Calculated properties

PBE predicts that MoZrCS [P-6m2] has a cell volume per atom of 14.2 Å³/atom. LDA gives CdO [P4/nmm] a cell volume per atom of 12.4 Å³/atom. Measurements on CdO (Fm-3m) find a volume of 12.94 Å³/atom (diffraction). PBE predicts that SnC [P6₃mc] has a cell volume per atom of 16.4 Å³/atom. PBE predicts that Sn₂Ni₂Ba [P2₁/m] has a cell volume per atom of 22.3 Å³/atom. r²SCAN gives B33 NiZr (-0.8% biaxial strain in the (001) plane) a cell volume per atom of 16.4 Å³/atom. Experimentally, unstrained NiZr (Cmcm) has a volume of 16.65 Å³/atom (diffraction). PET-OMat-S (machine-learned potential) gives B20 MnSi (+1.6% uniaxial strain along [111]) a cell volume per atom of 11.7 Å³/atom. Experimentally, unstrained MnSi (P213) has a volume of 11.82 Å³/atom (diffraction). PET-MAD-S 1.6+D3(BJ) (machine-learned potential) gives Li4In3GaSe8 [R3m] (+0.5% biaxial strain in the (0001) plane) a cell volume per atom of 25.0 Å³/atom. PBEsol predicts that cubic GeTe has a cell volume per atom of 25.6 Å³/atom. As measured, it has a volume of 27.27 Å³/atom (diffraction). MACE-MPA-0 (machine-learned potential) gives Au [Im-3m] a cell volume per atom of 18.2 Å³/atom. Experiment gives Au (Fm-3m) a volume of 16.88 Å³/atom (293 K, diffraction). PBE predicts that SrSnO3 [P4/mbm] has a cell volume per atom of 13.7 Å³/atom. Experiment gives SrSnO3 (Pnma) a volume of 13.07 Å³/atom (diffraction). PBEsol gives MoZrSi₄ [P2] (+0.8% biaxial strain in the (010) plane) a cell volume per atom of 14.9 Å³/atom. EAM (force field) predicts that Mo₄W₃ [Fmmm] (-0.8% biaxial strain in the (001) plane) has a cell volume per atom of 15.6 Å³/atom. MACE-MPA-0 (machine-learned potential) gives SnAg [Pm-3m] a cell volume per atom of 22.9 Å³/atom. GFN1-xTB (tight binding) gives rutile TiO2 [P42/mnm] (+1.5% biaxial strain in the (001) plane) a cell volume per atom of 9.5 Å³/atom. When unstrained TiO2 (P42/mnm) is measured, the volume is 10.41 Å³/atom (diffraction). EDIP (force field) predicts that SiC [P3m1] (-2.4% biaxial strain in the (10-10) plane) has a cell volume per atom of 10.0 Å³/atom. Experiment gives unstrained SiC (24-layer polytype, R3m) a volume of 10.37 Å³/atom (diffraction). r2SCAN+rVV10 gives TaSnSe4 [P-6m2] a cell volume per atom of 23.9 Å³/atom. CHGNet 0.3.0 (machine-learned potential) predicts that CuO [P4₂/mmc] (-4.5% biaxial strain in the (001) plane) has a cell volume per atom of 10.5 Å³/atom. Experimentally, unstrained CuO (C2/c) has a volume of 10.11 Å³/atom (diffraction). SevenNet-l3i5 (machine-learned potential) gives Mn2AuZn [P4/mmm] (-1% uniaxial strain along [110]) (remark: doubtful: it relaxed to a cell whose proportions differ from the given one's by over 8%) a cell volume per atom of 15.7 Å³/atom. MACE-MPA-0 (machine-learned potential) predicts that ordered Sn₀.₂₅Si₀.₂₅Ge₀.₅O₂ [C2/m] (C2/m order with 67% unlike pairs) has a cell volume per atom of 9.9 Å³/atom. PET-OMat-S (machine-learned potential) gives FeSrSiO₂ [P4/mmm] a cell volume per atom of 16.0 Å³/atom. non-SCC DFTB (tight binding) gives high cristobalite (SiO₂) (-1.2% uniaxial strain along [111]) a cell volume per atom of 16.1 Å³/atom. When unstrained SiO2 (Fd-3m) is measured, the volume is 15.04 Å³/atom (diffraction). PBEsol gives ordered Ta₀.₅Nb₀.₅W₂.₅Mo₀.₅ [R3m] (+1.6% biaxial strain in the (0001) plane) a cell volume per atom of 16.4 Å³/atom. PET-OMat-S (machine-learned potential) gives ZnB₂CSi [Pmn2₁] (remark: doubtful: it relaxed to a cell whose proportions differ from the given one's by over 8%) a cell volume per atom of 12.8 Å³/atom. r²SCAN gives AlY₂BN₄ [Cm] (at 2.5 GPa) a cell volume per atom of 12.9 Å³/atom.